First-principles data

Crystal  Symmetry  Case  Theory  Bulk modulus [GPa]  expt.
tetragonal ordered Mg<sub>0.75</sub>Zn<sub>0.25</sub>O  I4/mmm  -  DFT (PBEsol)  166  -
tetragonal TiNb<sub>3</sub>  P4/mmm  -  PET-MAD-S 1.6 (machine-learned potential)  115  -
pyrite-type NiAs2  Pa-3  -  DFT (PBEsol)  134  -
tetragonal ordered Mg<sub>2</sub>Si<sub>0.5</sub>Ge<sub>0.5</sub>  P4/mmm  -  DFT (LDA)  58  -
tetragonal TaMo<sub>2</sub>  I4/mmm  at the lattice parameters of WMo<sub>2</sub>  PET-OMAD-S (machine-learned potential)  269  -
trigonal ordered Hg<sub>0.5</sub>Zn<sub>0.5</sub>Se  P3m1  -  DFT (PBEsol)  55  -
zinc-blende ZnSe  -  -  DFT (LDA)  72  bulk modulus 59.5 GPa
LiF  Fm-3m  -  DFT (PBEsol)  75  bulk modulus 67.1 GPa (NaCl structure, 298 K, adiabatic)
cubic BaCl<sub>2</sub>  Fm-3m  -  DFT (LDA)  39  BaCl2 (Pnma): bulk modulus 47.2 GPa
half-Heusler MgAgAs  -  -  DFT (PBEsol)  75  -
rock-salt CaS  Fm-3m  -  DFT (PBEsol)  62  bulk modulus 56.7 GPa (oldhamite, XRD under pressure)
rhombohedral Pb<sub>3</sub>CdSe<sub>4</sub>  R-3m  -  DFT (PBEsol)  58  -
hexagonal Ti<sub>2</sub>Sn  P6<sub>3</sub>/mmc  -  DFT (PBEsol)  125  -
zinc-blende ZnO  -  -  DFT (PBE)  130  ZnO (wurtzite, P63mc): bulk modulus 142.6 GPa (x-ray diffraction under pressure)
half-Heusler YNiBi  -  -  DFT (PBEsol)  91  -
β-Li<sub>3</sub>N  P6<sub>3</sub>/mmc  -  DFT (PBEsol)  70  -
zinc-blende GaSb  -  -  DFT (PBEsol)  52  bulk modulus 56.3 GPa (zincblende)
NaCl-type BaTe  -  P = 2 GPa  DFT (PBEsol)  41  BaTe (Fm-3m): bulk modulus 29.4 GPa (high-pressure x-ray diffraction)
cubic WRu<sub>2</sub>Al  Fm-3m  -  PET-OMAD-S (machine-learned potential)  259  -
trigonal SrCd<sub>2</sub>Sb<sub>2</sub>  P-3m1  -  DFT (PBEsol)  42  -
Hf2SiGeS2  P-4m2  -  DFT (PBEsol)  144  -
rock-salt SnTe  Fm-3m  -  DFT (PBEsol)  47  bulk modulus 43.5 GPa (cubic, 300 K)
cubic TaWMoAl  F-43m  -  DFT (r2SCAN)  223  -
orthorhombic BeCdSeTe  Pmm2  -  DFT (PBEsol)  56  -
tetragonal Sc<sub>2</sub>CuAu  P4/mmm  -  DFT (PBEsol)  109  -
orthorhombic Si<sub>2</sub>As<sub>2</sub>O  Cmc2<sub>1</sub>  -  DFT (PBE)  32  -
PdAsS  P213  -  DFT (PBEsol)  122  -
tetragonal LaRhGa<sub>3</sub>  I4mm  -  PET-OMat-S (machine-learned potential)  78  -
tetragonal SrMoO<sub>4</sub>  -  -  DFT (PBEsol)  72  bulk modulus 71 GPa (scheelite, powder, 300 K, high-pressure x-ray diffraction)
zinc-blende BP  F-43m  P = 5 GPa  PET-OMAD-S (machine-learned potential)  179  BP (F-43m) at ambient pressure: bulk modulus 172 GPa
rock-salt CaO  Fm-3m  at 16 GPa  DFT (LDA)  198  CaO (Fm-3m) at ambient pressure: bulk modulus 112.5 GPa (adiabatic)
CuIr3  Pm-3m  -  DFT (PBEsol)  321  -